Calculations on AlGaInP3 in Imm2 with HSE06 yield a calculated minimum vertical band gap of 2.215 eV. Calculations on Ag2Cl6LiSc in Fm-3m with AM05 yield a calculated band gap of 1.59 eV. Calculations on Al2GaN3 in Cm (Cm-type order, 50% pairs of dissimilar atoms) with HSE06@PBE yield a calculated minimum vertical band gap of 4.706 eV. As measured, Al2GaN3 (alloy, P63mc) has a band gap of 4.87 eV (film, optical transmittance and reflectance). Calculations on GeBi2Sb2Te7 in P3m1 (+1.5% biaxial strain in the (0001) plane) with LDA yield a volume of 30.7 Å3/atom.